1. Mo2WTaSe8 (space group Pmm2, #25), under biaxial strain of +2.4% in the (010) plane: PBE+D3(BJ) lattice constant a 3.397 Å, lattice constant b 12.52 Å, lattice constant c 5.891 Å, density 7.877 g/cm³, mean distance to the nearest neighbour 2.557 Å, shortest distance from W to its first shell of neighbours 2.551 Å
2. Mo3TaN4 (space group R-3m, #166): PET-OMat-S (machine-learned potential) shear modulus (Hill average) 66.67 GPa, Young's modulus (Hill average) 186.8 GPa, elastic constant C11 402.7 GPa, elastic constant C12 267.8 GPa, elastic constant C13 289.9 GPa, elastic constant C33 333.2 GPa
3. ZnCdSSe (space group P3m1, #156), [0001] axis strained uniaxially by +2.4%: HSEsol calculated smallest direct gap 1.447 eV [experiment: Cd0.5Zn0.5S0.5Se0.5 (wurtzite, P63mc): band gap 2.43 eV (film, 300 K, optical transmission)]
4. Sn2CO6 (space group C222, #21): MACE-MPA-0 (machine-learned potential) (remark: doubtful: it relaxed to a cell whose proportions differ from the given one's by over 8%) energy of formation -1.23 eV per atom
5. HfTaNb2N4 (space group P4/mmm): DFT (PBEsol) density of states within about 0.2 eV of the Fermi level 0.430 states/eV per atom
6. GeSi4 (space group R3m, #160): DFT (PBEsol) hole mass (harmonic mean over directions) 0.189 m_e
7. trigonal selenium (space group P3221, #154), under biaxial strain of -2% in the (11-20) plane: PBE+D3(BJ) (remark: doubtful) mean electronic relative permittivity 21.74 [experiment: unstrained Se (trigonal, P3121): electronic permittivity 12 (along c, far-infrared reflectivity)]
8. rock-salt lithium chloride (space group Fm-3m, #225), under biaxial strain of +1% in the (111) plane: DFT (PBEsol) energy relative to the unstrained cell 0.602 meV/atom, mean in-plane stress, positive in tension 0.744 GPa